rSCAN predicts that a neutral As-on-In antisite defect (next to 1 As and 3 P) in As4Ga3In2P (Cm) (30-atom cell) has a largest atomic spin magnetic moment of 0.000 μ_B.
Measurements on CoO6V2 (C2/m) find an ordered moment of 4.77 μB (for Co, including a large orbital part, at 4 K, by neutron diffraction, on a powder). PBEsol+U gives CoO6V2 (C2/m) a largest atomic spin magnetic moment of 2.630 μ_B.
HSE06 hybrid DFT gives CuFeIr4Se8 (F-43m) (remark: not the ground state) a largest atomic spin magnetic moment of 3.702 μ_B.
In the lab, NiO3Ti (R-3) shows an ordered moment of 2.25 μB (ilmenite, for Ni). r2SCAN0 predicts that ilmenite NiO3Ti (R-3) has a largest atomic spin magnetic moment of 1.761 μ_B.
DFT (PBE) predicts that Ge substituting for Al in CoAl (P4/mmm) (under -0.5% of biaxial strain in the (001) plane, 1 in 16) has a largest atomic spin magnetic moment of 0.074 μ_B.
optB86b-vdW+U gives Na4MnFeCl8 (P2/m) a largest atomic spin magnetic moment of 4.611 μ_B.
In the lab, MnPS3 (C2/m) shows an ordered moment of 4.43 μB (for Mn, by neutron diffraction). rev-vdW-DF2 gives MnPS3 (C2/m) a largest atomic spin magnetic moment of 4.156 μ_B.
DFT (PBE) predicts that the (11-20) surface of AgCrTe2 (R3m) (4.1 Å film) has a largest atomic spin magnetic moment of 3.074 μ_B.
DFT (PBE) predicts that a neutral Al vacancy defect (site 3 of 3) in Al3Ga2InN6 (P3m1) (36-atom cell) has a largest atomic spin magnetic moment of 0.452 μ_B.
r2SCAN meta-GGA predicts that an isolated sheet of Br8Co3Zn has a largest atomic spin magnetic moment of 2.591 μ_B.
WC gives CrH2InO4 (Pm) a largest atomic spin magnetic moment of 2.803 μ_B.
r2SCAN meta-GGA predicts that the (001) surface of MnWO4 (P2/c) (7.5 Å film) has a largest atomic spin magnetic moment of 4.483 μ_B.